formula, symmetry, case, functional, remark, result, experiment
Ag3Zn3CdSn, "Pmm2, orthorhombic", "+1.6% biaxial strain in the (100) plane, other dimensions held", DFT (PBEsol), doubtful, energy relative to the unstrained structure 5.523 meV/atom, -
η-Cu2In, -, on the lattice of Ni2In, DFT (PBEsol), -, average nearest-neighbour interatomic distance 2.497 Å; avg. 1NN shell distance (Cu site) 2.704 Å, -
η-AuSn4, "Ccce, orthorhombic", -, revTPSS, -, atomic volume 24.8 Å³/atom, AuSn4 (Aea2): volume 24.84 Å³/atom (diffraction)
TiSi4C5, R3m, -, DFT (PBE), -, enthalpy of formation -0.20 eV/atom, -
RuIrCo2, C2/m, "+1.6% uniaxial strain along [010], other dimensions held", DFT (LDA), -, magnetization M 0.68 μ_B/atom, -
CoPtCu6, P-6m2, -0.75% biaxial strain in the (0001) plane, EAM (force field), -, atomic volume 11.5 Å³/atom, -
NaAsSSe, "R3m, rhombohedral", -, HSE06@PBE, -, calculated direct band gap 2.191 eV, -
Sr2NiP2O8, "C2/m, monoclinic", -, DFT (r2SCAN), -, "calculated E_g sampled on the k-grid (possibly larger than the full-zone gap, set to 0 when less than 0.1 eV) 1.26 eV", -
Sb3Fe2AlO9, "Cmmm, orthorhombic", -, PET-OMat-S (machine-learned potential), without LO-TO splitting, highest phonon wavenumber at q = 0 (without LO–TO splitting) 765 cm⁻¹, -
Mg2ZnO3, "P-3m1, trigonal", "-3% uniaxial strain along [0001], other dimensions held", DFT (PBEsol), -, lowest Γ-point phonon frequency excluding acoustic modes (imaginary reported as negative) 158.9 cm⁻¹, -
Sb2Se3, Pnma, +1.5% biaxial strain in the (100) plane, PBE+D3(BJ), -, calculated band-gap energy 0.82 eV, "unstrained Sb2Se3 (orthorhombic, Pnma): band gap 1.2 eV (0 K, approximate)"
A15 trivanadium silicide, -, -, DFT (PBEsol), -, density of electronic states g(E) within roughly 0.2 eV on either side of the Fermi level 1.524 states/eV per atom, -
AlNbO4, P21/c, -, DFT (PBEsol), -, enthalpy of formation -2.72 eV/atom, -
CrFeCoCd, "F-43m, cubic", -, DFT (LDA), -, density of electronic states g(E) within roughly 0.2 eV on either side of the Fermi level 1.306 states/eV per atom; avg. Fermi velocity v_F 1.175 10⁵ m/s; spin polarisation near the Fermi level 43.11 %; largest local magnetic moment (spin contribution) 2.574 Bohr magnetons, -
α-molybdenum disilicide, "I4/mmm, tetragonal", -, DFT (PBEsol), -, enthalpy of formation -0.60 eV/atom, formation enthalpy -131.9 kJ/mol (tetragonal)
Mg5HgSTe5, Cm, -, DFT (PBEsol), -, atomic volume 31.5 Å³/atom, -
tin monotelluride, "Pnma, orthorhombic", -, DFT (LDA), -, atomic volume 30.4 Å³/atom, SnTe (Fm-3m): volume 31.11 Å³/atom (diffraction)
Cu3TaTe3Se, "R3m, rhombohedral", -1.2% biaxial strain in the (10-10) plane, PET-OMat-S+D3(BJ) (machine-learned potential), -, energy relative to the unstrained structure 1.523 meV/atom; avg. in-plane stress (+ = tension) -0.918 GPa, -
1T-platinum diselenide, -, +2.4% biaxial strain in the (0001) plane, DFT (LDA), without LO-TO splitting, highest phonon wavenumber at q = 0 (without LO–TO splitting) 213 cm⁻¹, -
BaPbNb2O6, P4mm, -, MACE-MPA-0 (machine-learned potential), -, enthalpy of formation -2.48 eV/atom, -
perovskite-type Mn4C, -, -1% biaxial strain in the (111) plane, DFT (PBE), doubtful, magnetization M 0.01 μ_B/atom, -
InSbNi2O6, R3, "-3% biaxial strain in the (0001) plane, other dimensions held", PBE+U, -, largest local magnetic moment (spin contribution) 1.661 Bohr magnetons, "unstrained InSbNi2O6 (trigonal corundum-related Ni3TeO6 type, R3): ordered moment 1.89 μB (for Ni, 1.7 K, neutron powder diffraction)"
Cr2WVN4, P3m1, -, MACE-MPA-0 (machine-learned potential), -, atomic volume 8.9 Å³/atom, -
Li2TaNbO6, "R3, rhombohedral", +1.6% biaxial strain in the (0001) plane, AM05, -, calculated band-gap energy 3.32 eV, -